Calculated properties

DFT-PBE predicts that GeHf$_{5}$N$_{8}$ (space group #82) (+2% biaxial strain parallel to (001)) has a volume of 13.8 Å³ per atom.
DFT-r2SCAN gives CaCdZn$_{10}$ (space group #191) (uniaxially strained by +2.4% along [11$\bar{2}$0]) a volume of 16.8 Å³ per atom.
DFT-PBEsol predicts that SnBiSbSe4 (space group R3m) (-2% uniaxial strain along [0001]) has a volume of 25.8 Å³ per atom.
DFT (LDA) gives Hf3S4Se2 (space group P-3m1) (+1% biaxial strain in the (0001) plane) a volume of 21.8 Å³ per atom.
SevenNet-0 (machine-learned potential) predicts that TaMoCo$_{6}$ (space group #123) has a volume of 11.9 Å³ per atom.
DFT-PBEsol gives TiSi$_{5}$N$_{8}$ (space group #82) a volume of 10.1 Å³ per atom.
revPBE+D3 predicts that Cd$_{6}$S$_{3}$Te$_{2}$Se (space group #157) has a volume of 28.1 Å³ per atom.
DFT-PBE gives ordered Ta$_{0.5}$Nb$_{0.5}$As$_{0.5}$P$_{0.5}$ (space group #44) a volume of 16.8 Å³ per atom.
SevenNet-l3i5 (machine-learned potential) gives ScGa2AlN4 (space group P-42m) a volume of 12.2 Å³ per atom.
In experiments on unstrained KSn4P3O12 (R3c), the volume is 16.74 Å³/atom (293 K, diffraction). DFT-PBE predicts that KSn4P3O12 (space group R3c) (-2.4% biaxial strain in the (0001) plane) has a volume of 17.8 Å³ per atom.
PET-MAD-S 1.6 (machine-learned potential) predicts that ordered Si$_{2.5}$Ge$_{0.5}$N$_{4}$ (space group #9) (uniaxially strained by -1.6% along [100]) has a volume of 10.6 Å³ per atom.
PET-MAD-S 1.6 (machine-learned potential) predicts that GaSn$_{4}$ (space group #68) (remark: doubtful: it relaxed to a cell whose proportions differ from the given one's by over 8%) has a volume of 26.6 Å³ per atom.